WMoO6 (P4/mmm) by PBE -> calculated band gap 0.0 eV
carbon (C) (Fd-3m, no. 227) by PBEsol -> calculated min. direct gap 5.535 eV; vs measured: smallest direct gap = 7.3 eV (ultraviolet reflectance with Kramers-Kronig analysis)
B2NP (P-3m1) by PBEsol -> volume 8 Å³ per atom
Ge3Si3N8 (Imm2, no. 44), +3% equibiaxial strain in (001), other strain components zero by LDA -> min. optical phonon freq. at Γ (imag. as negative) 169.2 cm⁻¹, direction-averaged optical dielectric constant 6.250, mean long-wavelength refractive index 2.500
rock salt barium selenide (Fm-3m, no. 225) by LDA -> static dielectric constant κ 13; vs measured: static permittivity = 10.7
InScLa2O6 (P4/mmm, no. 123) by PBE (remark: doubtful: it includes the strain energy of another functional's geometry) -> formation energy per atom -2.7 eV/atom
LiZnBiS4 (I-4), at 0.5 GPa by HSE06@PBE -> calculated min. direct gap 1.506 eV
AlInSc2O6 (R3, no. 146) by LDA -> electron band mass 0.53 mₑ
CuPdNiGa (F-43m), at 10 GPa by CHGNet 0.3.0 (machine-learned potential) -> volume 12 Å³ per atom
MnTiLa2S6 (Fm-3m, no. 225) by PBE (remark: doubtful: it includes the strain energy of another functional's geometry) -> formation energy per atom -1.4 eV/atom
wurtzite aluminum antimonide, +1.2% (11-20) biaxial strain by PBEsol -> volume 30 Å³ per atom; vs measured: unstrained AlSb (F-43m): volume = 28.86 Å³/atom (diffraction)
VMo2WTe8 (Pmm2, no. 25) by LDA -> formation energy per atom -0.3 eV/atom
Mg8SSe4Te3 (P3m1, no. 156) by PET-OMat-S (machine-learned potential) -> elastic stiffness constant C44 11.85 GPa, Poisson's ratio (Voigt–Reuss–Hill average) 0.349, isotropic aggregate V_P 4.190 km s⁻¹, isotropic aggregate V_S 2.017 km s⁻¹, Θ_D (elastic) 219.5 K
W2NbTaC4 (P2/m, no. 10), +0.5% (100) biaxial strain by r2SCAN -> volume 11 Å³ per atom
TiZrSr2O6 (P4/mcc, no. 124) by PBEsol -> volume 13 Å³ per atom
CsGeI2Br (P4/mmm) by r2SCAN -> hole eff. mass (directional harmonic avg.) 0.059 mₑ
RbCsCl2 (P4/mmm, no. 123) by PBE -> elastic stiffness constant C33 35.81 GPa, elastic stiffness constant C44 4.41 GPa
InScN2 (P3m1, no. 156), +3.6% equibiaxial strain in (0001), other strain components zero by PBE -> calculated band gap 1.0 eV
ZrTiSe4 (P2/m) by LDA -> volume 22 Å³ per atom; vs measured: volume = 23.13 Å³/atom (diffraction)
HfSSe, sheet, +1.6% biaxial strain in its plane by PBEsol (remark: doubtful) -> valence band maximum below the vacuum level 5.9 eV
CrTi2Cs3F12 (Amm2, no. 38) by PET-OMat-S (machine-learned potential) -> min. optical phonon freq. at Γ (imag. as negative) 31.28 cm⁻¹
potassium bifluoride (KHF2) (I4/mcm, no. 140), [100] axis strained by +1.5%, remaining dimensions unchanged by LDA -> min. optical phonon freq. at Γ (imag. as negative) 103.5 cm⁻¹, direction-averaged optical dielectric constant 2.016, mean long-wavelength refractive index 1.420; vs measured: unstrained KHF2 (I4/mcm): refractive index = 1.327 (at 589 nm, least principal value)
WMo2Si6 (C222), -0.5% biaxial strain in the (010) plane by PET-OMat-S (machine-learned potential) -> strain-induced change in total energy 1.016 meV/atom, direction-averaged in-plane stress σ_ip (positive for tension) -2.361 GPa
Cu2NiSn (F-43m) by r2SCAN -> volume 13 Å³ per atom; vs measured: Cu2NiSn (Fm-3m): volume = 13.26 Å³/atom (diffraction)
NbTa2TiC4 (Cm, no. 8) by PBEsol -> average DOS within approximately ±0.2 eV of the Fermi level 0.315 states/eV per atom
AlNbN2 (P-6, no. 174) by LDA (remark: doubtful: it includes the strain energy of another functional's geometry) -> formation energy per atom -1.4 eV/atom
CaCO3 (Pnma), +0.8% biaxial strain in the (001) plane by HSE06@PBE -> calculated min. direct gap 7.056 eV
spinel In2MnO4 by r2SCAN -> volume 13 Å³ per atom
NbVO4 (I-4m2, no. 119), +1% (100) biaxial strain by LDA -> volume 12 Å³ per atom
TaInSr2O6 (C2/m, no. 12) by HSE06@PBE -> calculated band gap 5.6 eV; vs measured: TaInSr2O6 (P21/c): band gap = 3.84 eV (powder, diffuse reflectance)
ZnMg3O4 (Pm-3m, no. 221), uniaxial strain ε = +2.4% along [111] by PBEsol -> volume 10 Å³ per atom
Co2Ir (C2/m, no. 12) by MACE-MPA-0 (machine-learned potential) -> volume 12 Å³ per atom